Task: estimate the EAM (force field) result for L12 TiAl3 (space group Pm-3m) (+1.5% biaxial strain in the (001) plane).
Answer: volume 17 Å³/atom

Q: What does PBEsol give for beta-WB (space group Cmcm)?
A: The volume is 10 Å³/atom.
As measured, WB (I41/amd) has a volume of 10.27 Å³/atom (diffraction).

Task: estimate the HSE06 result for K3AlF6 (space group I4/m).
Answer: volume 16 Å³/atom

Q: What does PBEsol+D3(BJ) give for cubic stannic sulfide (SnS<sub>2</sub>) (space group #227) (at 3 GPa)?
A: The volume is 21 Å³/atom.

Task: estimate the HSE06 result for rocksaline MgWN<sub>2</sub>.
Answer: volume 10 Å³/atom

Q: What does MACE-MPA-0 (machine-learned potential) give for hexagonal Co2 Cu3 Mo3 (space group #189)?
A: The volume is 13 Å³/atom.

Task: estimate the HSE06 result for Na4C4P3N (space group Pmm2).
Answer: volume 21 Å³/atom

Q: What does rev-vdW-DF2 give for orthorhombic Ge1 Hf1 Se1 Te3 (space group #36)?
A: The volume is 29 Å³/atom.

Q: What does r²SCAN give for tetragonal As3 Pd4 Sr2 (space group #119) (+0.5% biaxial strain in the (001) plane)?
A: The volume is 21 Å³/atom.

Task: estimate the BEEF-vdW result for monoclinic Mo1 Ni2 Ru2 Si6 Ta1 (space group #8) (+2% uniaxial strain along [001]).
Answer: volume 15 Å³/atom

Task: estimate the rev-vdW-DF2 result for AlB5N5As (space group P-6m2).
Answer: volume 11 Å³/atom

Task: estimate the r2SCAN+D3(BJ) result for triclinic C<sub>4</sub>H<sub>4</sub>AlI<sub>3</sub>N<sub>2</sub> (space group #2).
Answer: volume 19 Å³/atom